compound & space group & system & functional & volume [Å³ per atom] & observed \\
\hline
In2SnBi2 & C2/m & -0.5% biaxial strain in the (100) plane & DFT-PBEsol & 28.2 & - \\
Pt$_2$Pd$_3$ & I4/mmm, tetragonal & (110) plane strained biaxially by +1.5% & EAM (force field) & 14.8 & - \\
LaAu$_2$Zn$_2$ & I4/mmm, tetragonal & - & r²SCAN+SOC & 20.7 & - \\
SrFI & P4/nmm, tetragonal & - & DFT (LDA) & 24.3 & - \\
hexagonal InGaO$_3$ & - & - & WC & 11.8 & volume = 11.42 Å³/atom (diffraction) \\
rock-salt SnS & Fm$\bar{3}$m, cubic & - & PET-OMAD-S (machine-learned potential) & 23.6 & volume = 24.39 Å³/atom (diffraction) \\
MoRh & P21/m & - & DFT-r2SCAN & 14.5 & - \\
IrAl2 & Fm-3m & - & SevenNet-0 (machine-learned potential) & 17.4 & - \\
WTiSiGe$_3$ & C2, monoclinic & - & DFT-PBEsol & 14.8 & - \\
Ba$_4$SeS$_2$Te & Pmmm, orthorhombic & uniaxial strain ε = +1% along [001] & DFT-PBEsol & 35.4 & - \\
TiCu$_2$ & P6/mmm, hexagonal & - & EAM (force field) & 14.0 & - \\
SnO$_2$ & C2/m, monoclinic & - & rigid-ion Morse (force field) & 13.9 & SnO2 (P42/mnm): volume = 11.92 Å³/atom (diffraction) \\